[PET-MAD-S 1.6 (machine-learned potential)] Bi2ZnNb6 in P-62m: bulk modulus B0 = 130 GPa
[r²SCAN+SOC] InLa2O2 in I4/mmm, -1.6% (001) biaxial strain: density of states within about 0.2 eV of the Fermi energy = 0.788 states/eV per atom, E_strained − E_unstrained = 3.703 meV/atom, mean in-plane stress σ∥ (positive = tensile) = -1.857 GPa
[MEAM (force field)] NiCoFeMn in R3m, +3% (0001) biaxial strain: atomic volume = 11.9 Å3/atom
[MACE-MPA-0 (machine-learned potential)] TiSiC2 in P6_3mc, +1.5% strain along the [11-20] axis, no transverse cell relaxation: E_strained − E_unstrained = 2.237 meV/atom, axial stress under uniaxial loading (tensile positive) = 4.001 GPa
[rev-vdW-DF2] alpha-cristobalite GeO2 in P4_12_12: elastic constant C33 = 43.47 GPa, elastic constant C44 = 43.53 GPa, VRH Poisson's ratio = 0.164, speed of sound (longitudinal, polycrystalline) = 3.881 km/s, shear sound speed (polycrystalline) = 2.460 km/s, Debye temperature (elastic) = 331.1 K [experimental value: GeO2 (amorphous): Poisson's ratio = 0.214 (glass); GeO2 (rutile, P42/mnm): longitudinal speed of sound = 8.56 km/s (293 K, Hill average of single-crystal elastic constants, ultrasonic pulse), transverse speed of sound = 4.85 km/s (polycrystal); GeO2 (tetragonal, P42/mnm): Debye temperature = 870 K]
[DFT-HSE06] In4AuPdSr2 in Amm2: density of states within about 0.2 eV of the Fermi energy = 0.341 states/eV per atom
[r²SCAN+SOC] TaGeW2Si2 in Amm2: density of states within about 0.2 eV of the Fermi energy = 0.513 states/eV per atom
[r²SCAN+D4] B1 CdO, +0.8% (001) biaxial strain: density of states within about 0.2 eV of the Fermi energy = 0.053 states/eV per atom
[DFT-r2SCAN] CdK4AsP in R3m, same cell size and shape as K4ZnAsP: harmonic average of the effective mass of holes over crystal directions = 1.941 mₑ
[DFT-PBEsol] monoclinic CaC2-II: crystallographic density Dx = 2.283 g/cm3, mean distance to the closest neighbouring atom = 1.685 Å, lattice constant a = 6.521 Å, unit cell dimension b = 4.081 Å, cell length c = 7.291 Å, conventional-cell β = 106.0 degrees [experimental value: density = 2.17 g/cm³ (II, X-ray density), a = 6.6, b = 4.19, c = 7.31 Å (83 K, on the paper's own axes)]
[HLE16] BaAl2SnO6 in R-3, on the lattice of BaAl2PbO6 (remark: doubtful): harmonic average of the effective mass of holes over crystal directions = 2.952 mₑ
[DFT (LDA)] ordered V2Al0.5Ga0.5 in Cmmm: atomic volume = 13.3 Å3/atom